Simulation summary

Measurements on unstrained SnS2 (P-3m1) find an electron mobility of 50 cm²/(V s) (single crystal). At the PBEsol on HSE06 bands + spin-orbit coupling level, 2H-tin disulfide in P$\bar{3}$m1 (-0.5% (0001) biaxial strain) shows an isotropically averaged electron mobility μ$_{e}$ at 300 K of 70.14 cm²/(V s), a 300 K electron mobility averaged within the strain plane of 75.83 cm²/(V s), an out-of-plane electron mobility at 300 K under in-plane strain of 58.77 cm²/(V s), an orientation-averaged mobility of holes at 300 K of 14.42 cm²/(V s), an average hole mobility in the strained plane at 300 K of 5.826 cm²/(V s) and a hole mobility perpendicular to the strained plane at 300 K of 31.60 cm²/(V s).
In the lab, unstrained ZnO (wurtzite, P63mc) shows an electron mobility of 200 cm²/(V s) (bulk). At the PBEsol on HSE06 bands + spin-orbit coupling level, wurtzite ZnO in P63mc (-1% biaxial strain in the (0001) plane) shows an isotropically averaged electron mobility μ$_{e}$ at 300 K of 310.7 cm²/(V s), a 300 K electron mobility averaged within the strain plane of 327.2 cm²/(V s) and an out-of-plane electron mobility at 300 K under in-plane strain of 277.8 cm²/(V s).
Measurements on unstrained InP (F-43m) find an electron mobility of 4600 cm²/(V s) (295 K). Measurements on unstrained InP (zincblende, F-43m) find a hole mobility of 150 cm²/(V s) (298 K). At the PBEsol on HSE06 bands + spin-orbit coupling level, InP (indium phosphide) (-1.5% (111) biaxial strain) shows an isotropically averaged electron mobility μ$_{e}$ at 300 K of 3539 cm²/(V s), a 300 K electron mobility averaged within the strain plane of 3426 cm²/(V s), an out-of-plane electron mobility at 300 K under in-plane strain of 3763 cm²/(V s), an orientation-averaged mobility of holes at 300 K of 233.5 cm²/(V s), an average hole mobility in the strained plane at 300 K of 299.3 cm²/(V s) and a hole mobility perpendicular to the strained plane at 300 K of 101.8 cm²/(V s).
Experimentally, AlN (P63mc) at ambient pressure has an electron mobility of 426 cm²/(V s) and a hole mobility of 14 cm²/(V s) (298 K). Experimentally, AlN (wurtzite, P63mc) at ambient pressure has a hole mobility of 14 cm²/(V s) (highest value) and a hole mobility of 14 cm²/(V s) (300 K, intrinsic). According to PBEsol on HSE06 bands + spin-orbit coupling, AlN (aluminum nitride) (pressurized to 1.5 GPa) has an isotropically averaged electron mobility μ$_{e}$ at 300 K of 776.3 cm²/(V s), an ab-plane electron mobility μ$_{e}$ at T = 300 K of 899.9 cm²/(V s), a 300 K electron mobility along the crystallographic c-axis of 529.1 cm²/(V s), an orientation-averaged mobility of holes at 300 K of 68.00 cm²/(V s), an in-plane (ab) hole mobility at 300 K of 26.84 cm²/(V s) and a μ$_{h}$ (∥ c, 300 K) of 150.3 cm²/(V s).